Simulation summary

Task: estimate the HSE result for neutral Hg_i in orthorhombic CdHg4S2Se3 [No. 44] (30-atom cell, μ_i = μ_i(pure element)) (remark: doubtful: it includes the strain energy of another functional's geometry).
Answer: defect formation energy 2.07 eV

Task: estimate the r²SCAN result for Fe_V in monoclinic ZrTi3V2C6 [No. 12] (substitution level 1/6).
Answer: DOS within ~0.4 eV of E_F 0.350 states/eV per atom, spin polarization near E_F -4.19 % and highest spin magnetic moment among all atomic sites 2.064 μ_B

Task: estimate the DFT-LDA result for V2W2B3C [Cm].
Answer: DOS within ~0.4 eV of E_F 0.473 states/eV per atom

Task: estimate the r²SCAN result for the (11-20) surface of hexagonal ordered W0.25Mo0.75Ru [No. 187] (film thickness 6.9 Å).
Answer: workfunction 4.15 eV

Q: What does HSE give for a neutral Sb vacancy (site 2 of 2) in Ga7As5Sb2 [P1] (28-atom cell, from the pure elements) (remark: doubtful: it includes the strain energy of another functional's geometry)?
A: The defect formation energy is 3.04 eV.

Q: What does HSE give for the (100) surface of orthorhombic ScPdCu [No. 63] (film thickness 8.5 Å) (remark: doubtful: it includes the strain energy of another functional's geometry)?
A: The surface formation energy is 1.43 J m⁻².

Q: What does HSE give for cubic Au3TaS4 [No. 215]?
A: The computed VBM–CBM gap is 1.35 eV.

Q: What does GGA-PBEsol give for Mo_Nb (site 1 of 4) in triclinic ordered NbAs0.5P0.5 [No. 1] (substitution level 1/12)?
A: The substitution energy E_sub is 0.86 eV.

Task: estimate the PET-OMat-S+D3(BJ) (machine-learned potential) result for triclinic Ag6Ga4Al2Se5S7 [No. 1].
Answer: formation energy -0.57 eV per atom

Q: What does DFT-LDA give for La substituting for Sr in SrTi4O8 [R-3m] (1 in 4) (remark: doubtful: it includes the strain energy of another functional's geometry)?
A: The substitution energy E_sub is -0.51 eV.

Task: estimate the r²SCAN+SOC result for neutral V_In in tetragonal NbPt6In [No. 123] (32-atom supercell).
Answer: DOS within ~0.4 eV of E_F 0.479 states/eV per atom

Task: estimate the r²SCAN+D3(BJ) result for the (110) surface of tetragonal Rh8Al [No. 139] (film thickness 22.7 Å).
Answer: DOS within ~0.2 eV of E_F 1.427 states/eV per atom

Q: What does PET-MAD-S 1.6 (machine-learned potential) give for the (111) surface of cubic RuIr3 [No. 221] (film thickness 11.0 Å)?
A: The surface formation energy is 2.53 J m⁻².

Q: What does r²SCAN give for monoclinic La4IrSe2S [No. 10]?
A: The DOS within ~0.4 eV of E_F is 0.650 states/eV per atom.

Q: What does evGW0@PBEsol give for triclinic H6Cd2SeSBr6 [No. 1]?
A: The computed VBM–CBM gap is 4.47 eV.

Task: estimate the DFT-LDA result for the (110) surface of tetragonal Y3Cu2Al [No. 123] (film thickness 4.9 Å).
Answer: computed VBM–CBM gap 0.00 eV

Experiment gives AgGaS2 (I-42d) a Debye temperature of 255 K.
Task: estimate the r²SCAN result for chalcopyrite AGS [No. 122] (remark: doubtful).
Answer: Debye temperature Θ_D from the average sound velocity 251.8 K

Q: What does WC give for the (0001) surface of rhombohedral FeCu2Al4 [No. 166] (film thickness 19.7 Å)?
A: The workfunction is 4.33 eV.

Q: What does HSE give for the (110) surface of tetragonal Co4CuGa5 [No. 123] (film thickness 4.0 Å)?
A: The DOS within ~0.2 eV of E_F is 0.165 states/eV per atom and the highest spin magnetic moment among all atomic sites is 1.858 μ_B.

Task: estimate the SevenNet-l3i5 (machine-learned potential) result for Ta_Ti in Ti2ZnN MAX phase (substitution level 1/16).
Answer: substitution energy E_sub 0.98 eV

Q: What does r²SCAN give for the (110) surface of tetragonal ZrAgAl [No. 107] (film thickness 10.7 Å)?
A: The surface formation energy is 1.52 J m⁻².

Q: What does HSE give for the (001) surface of orthorhombic FeCo5Ga6 [No. 71] (film thickness 6.0 Å)?
A: The magnetic moment per atom is 0.90 Bohr magnetons per atom.

Q: What does SCAN+rVV10 give for neutral P_As (site 3 of 5) in monoclinic In2Al5P2As5 [No. 8] (42-atom cell, μ_i = μ_i(pure element)) (remark: doubtful: it includes the strain energy of another functional's geometry)?
A: The defect formation energy is -0.19 eV.

Q: What does r²SCAN give for LaFePtB2 [F222]?
A: The volume is 14.7 Å^3/atom.

Task: estimate the vdW-DF-C09 result for tetragonal Sc3Ru2Cu [No. 123].
Answer: computed VBM–CBM gap 0.00 eV

Q: What does SevenNet-0 (machine-learned potential) give for a neutral O interstitial in UO2 [Fm-3m] (24-atom cell, O-rich)?
A: The defect formation energy is -1.21 eV.

Q: What does r²SCAN give for Sb_Sn (6-fold site) in monoclinic CuMn2Sn2 [No. 13] (substitution level 1/12)?
A: The substitution energy E_sub is -0.12 eV.

Task: estimate the GGA-PBEsol result for Tl_Cd in monoclinic Mg2CdSe2Te [No. 8] (substitution level 1/6).
Answer: substitution energy E_sub 1.15 eV

Q: What does MVS give for the (110) surface of cubic MgAgBi [No. 216] (film thickness 7.0 Å)?
A: The workfunction is 4.11 eV.

Task: estimate the HSE result for the (100) surface of tetragonal Rh3In [No. 139] (film thickness 7.9 Å).
Answer: computed VBM–CBM gap 0.00 eV

Q: What does HSE give for FrAg2CuTeS [Cm]?
A: The alloy formation enthalpy from the C2/m parent compounds FrAg2CuTe2 and FrAg2CuS2 is 6.889 meV/atom.

Q: What does GGA-PBEsol give for neutral N_i in hexagonal ordered Hf0.5Ti1.5C [No. 194] (48-atom supercell)?
A: The DOS within ~0.4 eV of E_F is 0.570 states/eV per atom.